Relaxed structures from a DFT study of InAs (F-43m) with Sb on 3.12% of the As sites (5.6×10²⁰ cm⁻³); periodic array of neutral dopants, at the undoped r2SCAN+rVV10 lattice

They can include metastable forms, forms that only their symmetry keeps from distorting, and reference structures, such as a clean host or a free molecule. Many lattices were held, and may come from another functional.

A doped cell (31 As, 32 In and 1 Sb atoms), relaxed in r2SCAN on the undoped crystal's lattice:
64
Lattice="12.1647 0 0 0 12.1647 0 0 0 12.1647" pbc="T T T"
In 0.001 0.001 0.003
In 3.042 3.041 0.002
In 9.117 3.048 0.008
In 12.161 6.098 0.013
In 3.049 9.115 0.009
In 9.124 9.124 0
In 6.098 12.161 0.015
As 1.522 1.522 1.521
As 7.61 1.523 1.517
As 4.565 4.564 1.518
As 10.645 4.565 1.521
As 1.523 7.608 1.517
As 7.604 7.604 1.52
As 4.564 10.645 1.522
As 10.643 10.643 1.519
In 3.041 0.003 3.04
In 0.002 3.042 3.04
In 6.102 3.047 3.023
In 3.047 6.099 3.024
In 9.125 6.084 3.04
In 6.084 9.125 3.04
In 12.162 9.113 3.027
In 9.112 12.161 3.028
As 4.592 1.522 4.532
As 10.62 1.524 4.536
As 1.522 4.591 4.534
As 1.523 10.621 4.537
As 7.607 4.565 4.559
As 4.564 7.606 4.559
As 10.645 7.604 4.558
As 7.603 10.644 4.559
In 3.126 3.125 6.002
In 12.092 12.094 6.008
In 6.085 0.002 6.082
In 9.122 3.041 6.082
In 0.002 6.087 6.081
In 6.101 6.102 6.076
In 3.042 9.123 6.082
In 9.116 9.116 6.076
Sb 1.529 1.527 7.599
As 7.604 1.521 7.602
As 4.593 4.593 7.604
As 10.62 4.589 7.599
As 1.521 7.605 7.602
As 7.61 7.607 7.601
As 4.59 10.618 7.6
As 10.622 10.623 7.606
In 9.122 0.002 9.123
In 6.086 3.041 9.122
In 3.041 6.087 9.122
In 9.112 6.096 9.127
In 0.002 9.122 9.123
In 6.099 9.111 9.127
In 12.094 3.121 9.196
In 3.121 12.09 9.199
As 7.604 4.564 10.644
As 4.565 7.603 10.644
As 10.643 7.605 10.645
As 7.606 10.644 10.645
As 4.59 1.523 10.67
As 10.624 1.52 10.666
As 1.525 4.59 10.67
As 1.52 10.621 10.667
In 6.084 6.083 12.163
